Computed values

1. Cu4O (C2/c): r2SCAN meta-GGA formation energy -0.24 eV per atom
2. MgF2 (Pa-3): r2SCAN0 volume 9.8 Å³ per atom; vs lab value: MgF2 (P42/mnm): volume 10.73 Å³/atom (diffraction)
3. V5Tc5O24 (C2): HSE06 hybrid DFT largest atomic moment 1.48 μB, magnetisation 0.00 T, lead of parallel spins over the best other order -67 meV per magnetic atom
4. (01-1) Fe3ReO8 surface (P1): r2SCAN meta-GGA surface energy 0.50 J/m²
5. Ba3Mn2As2Te2 (R-3m): r2SCAN+rVV10 largest atomic moment 4.16 μB, magnetisation 0.00 T, lead of parallel spins over the best other order -212 meV per magnetic atom
6. CoPdZn2 (I4/mmm): r2SCAN meta-GGA formation energy -0.24 eV per atom
7. NiRh4Bi5 (C2/c): r2SCAN+rVV10 volume 20.8 Å³ per atom
8. CdBeSe2 (Pna21): HSE06 hybrid DFT formation energy -0.82 eV per atom
9. NaTcPO5 (P321): HSE06 hybrid DFT formation energy -1.98 eV per atom
10. Cu4CoSc2AlF24 (P2/m): r2SCAN+U (remark: the magnetic order is undecided) largest atomic moment 3.14 μB, magnetisation 0.09 T, lead of parallel spins over the best other order -58.4 meV per magnetic atom
11. CrPt (P4/mmm): DFT (PBEsol) formation energy -0.17 eV per atom
12. GaSi3N5 (Cm): r2SCAN meta-GGA formation energy -1.01 eV per atom